Calculated properties

- NaSrCuC4 (Cm): r2SCAN cell volume per atom 17 Å3/atom
- LiTi2S4 (P-3m1): r2SCAN cell volume per atom 18 Å3/atom
- CsAgCl2 (Pa-3): r2SCAN cell volume per atom 38 Å3/atom; vs lab value: CsAgCl2 (Cmcm): volume 29.84 Å³/atom (diffraction)
- rubidium hexafluorobismuthate (RbBiF6) (R-3, rhombohedral): PBE cell volume per atom 19 Å3/atom; vs lab value: volume 16.93 Å³/atom (diffraction)
- Ba2Ag2NiO2S2 (I4/mmm, tetragonal): r2SCAN cell volume per atom 19 Å3/atom
- copper(II) chromate (CuCrO4) (Cmcm, orthorhombic): r2SCAN cell volume per atom 12 Å3/atom
- CsFeP (P4/nmm): r2SCAN cell volume per atom 33 Å3/atom
- YbPt (P63/mmc): PBE cell volume per atom 24 Å3/atom; vs lab value: YbPt (Pnma): volume 20.63 Å³/atom (diffraction)
- Mg2AlCr3Te8 (P-4m2): r2SCAN cell volume per atom 27 Å3/atom
- RhZnSi (Pnma), no spin: r2SCAN cell volume per atom 14 Å3/atom
- CsTi2Cl7 (P2/c, monoclinic): r²SCAN+U+rVV10 cell volume per atom 26 Å3/atom; vs lab value: volume 26.16 Å³/atom (diffraction)
- CaSnBr4 (C2/m, monoclinic): r²SCAN+rVV10 cell volume per atom 33 Å3/atom
- Li2(BF4)F (P4222, tetragonal): PBE cell volume per atom 17 Å3/atom
- Fe3Br2Cl6 (P1, triclinic): r2SCAN cell volume per atom 25 Å3/atom
- Zr10Pb3Bi3 (P-62m, hexagonal): r2SCAN cell volume per atom 24 Å3/atom
- SrZr2SnS6 (P21/m): r2SCAN cell volume per atom 24 Å3/atom
- NbMoB3 (Cmcm, orthorhombic): PBE cell volume per atom 10 Å3/atom
- ScPd2Sb (Fm-3m, cubic): r²SCAN+rVV10 cell volume per atom 17 Å3/atom
- HfPtGa (P-62c, hexagonal): r2SCAN cell volume per atom 17 Å3/atom
- AuIn2 (R-3m, rhombohedral): PBE cell volume per atom 26 Å3/atom; vs lab value: AuIn2 (Fm-3m): volume 22.91 Å³/atom (diffraction)
- BaCrSe2 (P4/nmm, tetragonal): PBE cell volume per atom 28 Å3/atom
- Li3TlO2 (C2, monoclinic): r²SCANh cell volume per atom 12 Å3/atom
- V2SiO4 (Fddd): r²SCAN+U cell volume per atom 11 Å3/atom
- TiBeB (Pnma, orthorhombic): PBE cell volume per atom 10 Å3/atom